DFT results

MnCuSb in I-4m2 by GGA-PBE => magnetic moment 0.00 μB/atom
MoZrHf2O8 in Amm2 by mBJ => magnetic moment 0.17 μB/atom
La2CoGaO6 in R-3 by PBE+U => magnetic moment 0.00 μB/atom
AlMn3C in Pm-3m, uniaxial [110] strain of -1.6% by GGA-PBEsol => magnetic moment 0.79 μB/atom [observed: unstrained AlMn3C (Pm-3m): saturation moment per atom = 0.726 μB (powder, 77 K, Faraday balance)]
MnSr2SbO6 in I4/mmm by r²SCAN => magnetic moment 0.40 μB/atom
ReMo3S5Se3 in P3m1 by PBE+D3(BJ) => magnetic moment 0.04 μB/atom
Fe2RbSe3 in Cmcm, keeping the CsFe2Se3 lattice by GGA-PBE (remark: doubtful) => magnetic moment 0.99 μB/atom
GaMnNi2 in Fm-3m by rev-vdW-DF2 => magnetic moment 0.98 μB/atom [observed: saturation moment per atom = 1.05 μB]
Ni9Fe2Mn in Cmmm, under an applied pressure of 6 GPa by GGA-PBEsol => magnetic moment 1.19 μB/atom
Bi4CrMo in C2 by GGA-PBEsol => magnetic moment 0.00 μB/atom
Bi2MnTe4, nanosheet, biaxially strained in plane by +1.5% by GGA-PBE => magnetic moment 0.71 μB/atom
Fe2AsI, nanosheet by GGA-PBEsol => magnetic moment 1.21 μB/atom